DFT results

r²SCAN run on RbFeCl₃(101̄0) surface (P6₃/mmc, no. 194), film thickness 12.2 Å finished: electron affinity = 3.76 eV
HSE06 run on TiS₃ (P2₁/m, no. 11), two-dimensional crystal, 1 ML finished: electron affinity = 4.70 eV
vdW-DF run on chalcopyrite AgGaS₂(1 1 0) surface (I4̄2d, no. 122), film thickness 4.1 Å finished: electron affinity = 3.70 eV
PBEsol run on wurtzite GaN(101̄0) surface (P6₃mc, no. 186), film thickness 8.3 Å finished: electron affinity = 4.11 eV [measured: electron affinity = 4.06 eV ((10-10) face, scanning tunnelling spectroscopy in vacuum)]
LDA run on ScIn2N3 (Cmc21), (100) surface, 5.3 Å film finished: electron affinity = 4.72 eV
PBE0@PBE run on Cs₂TeI₆(1 1 1) surface (Fm3̄m, no. 225), film thickness 20.1 Å finished: electron affinity = 3.82 eV
PBE run on AlIn₂GaSe₄, two-dimensional crystal (remark: doubtful) finished: electron affinity = 4.38 eV
PBEsol run on tetragonal scheelite BiVO₄(0 0 1) surface, film thickness 8.7 Å finished: electron affinity = 5.27 eV